First-principles data

vdW-DF gives monoclinic Ge2Ga2Te5 (#8) a V/N of 32.3 Å3/atom. PET-OMat-S (machine-learned potential) predicts that hexagonal Ni6CSi2 (#189) has a V/N of 10.2 Å3/atom. DFT (PBE) gives B1 holmium arsenide a V/N of 24.8 Å3/atom. When it is measured, the volume is 24.00 Å³/atom (diffraction). DFT (PBE) predicts that rhombohedral NiRu (#166) (+2.4% biaxial strain parallel to (0001)) has a V/N of 13.0 Å3/atom. DFT (PBE) gives orthorhombic Pb2ZrSnO6 (#25) a V/N of 14.9 Å3/atom. SevenNet-0 (machine-learned potential) gives LiAgF2 (P63/mmc) a V/N of 11.8 Å3/atom. DFT (PBEsol) gives GaMgInO4 (R3m) a V/N of 11.7 Å3/atom. DFT (PBE) predicts that HgZrH6 (R-3m) has a V/N of 8.2 Å3/atom. PET-OMAD-S (machine-learned potential) gives orthorhombic KLaTi2O6 (#38) (-0.5% biaxial strain parallel to (001)) a V/N of 11.9 Å3/atom. PET-OMAD-S (machine-learned potential) predicts that trigonal Mg3Zn3S5Se (#156) has a V/N of 17.0 Å3/atom. PET-OMAD-S (machine-learned potential) predicts that tetragonal HfSnO4 (#88) has a V/N of 11.2 Å3/atom. PET-OMat-S (machine-learned potential) predicts that orthorhombic La2ScTa (#25) has a V/N of 26.8 Å3/atom. GFN1-xTB (tight binding) gives monoclinic Ga3PAs2 (#9) a V/N of 23.5 Å3/atom. rev-vdW-DF2 gives orthorhombic Na6Cl5Br (#65) (-0.5% biaxial strain parallel to (010)) a V/N of 23.0 Å3/atom. PW91 gives rhombohedral CdZrN2 (#166) a V/N of 13.0 Å3/atom. DFT (LDA) predicts that tetragonal NiCuAl2 (#123) has a V/N of 11.9 Å3/atom.